Calculated properties

C10H8Br2F2N2Pd in P-1, at 1 GPa
functional: rVV10
calculated smallest direct gap: 2.261 eV

AgCd2GaS4 in Pmn21, -3.6% uniaxial strain along [001]
functional: HSE12s
calculated smallest direct gap: 2.470 eV
lab value: unstrained AgCd2GaS4 (Pmn21): band gap = 2.28 eV (single crystal, 297 K, optical absorption edge)

Nb2SbO7F in Cmmm, -1.5% isotropic strain within the (001) plane
functional: TASK
calculated smallest direct gap: 3.608 eV

NiAs-type magnesium telluride, uniaxial strain ε = +1% along [1-100]
functional: SCAN0
calculated smallest direct gap: 3.785 eV
energy relative to the unstrained cell: 0.505 meV/atom
uniaxial stress, positive in tension: 0.672 GPa
lab value: unstrained MgTe (F-43m): band gap = 3.5 eV (quoted in the Experimental column of Table 1)

C7H5Br2NO2 in P-1, at 4.5 GPa
functional: TASK
calculated smallest direct gap: 3.173 eV

AgPS in Pnma, +3% shear, axes [010] and [100]
functional: r²SCAN
calculated smallest direct gap: 0.529 eV

Ba2OsN2 in I4/mmm
functional: HSE
calculated smallest direct gap: 1.011 eV

Li4BaAs2 in R-3m
functional: WC
calculated smallest direct gap: 1.077 eV

C14H12N2Se4 in P-1, at 2 GPa
functional: HSE06+D3
calculated smallest direct gap: 1.282 eV
hole mass (harmonic mean over directions): 2.284 m_e

C9H11ClN2O in P-1, at 1 GPa
functional: optB86b-vdW
calculated smallest direct gap: 2.792 eV

LaTeF in P4/nmm
functional: HSE
calculated smallest direct gap: 1.104 eV

Al7Sb5As2 in R3m
functional: HSE
calculated smallest direct gap: 1.174 eV

CaZnAsI in R-3m, +5.4% shear, axes [1-100] and [0001]
functional: rev-vdW-DF2
calculated smallest direct gap: 0.530 eV

Zn2SnSiO6 in R3
functional: vdW-DF
calculated smallest direct gap: 1.548 eV

In3Al5As3Sb5 in R3m
functional: r²SCAN0+SOC
calculated smallest direct gap: 1.019 eV

ZnAlAsSe in R3m
functional: HSE
calculated smallest direct gap: 2.444 eV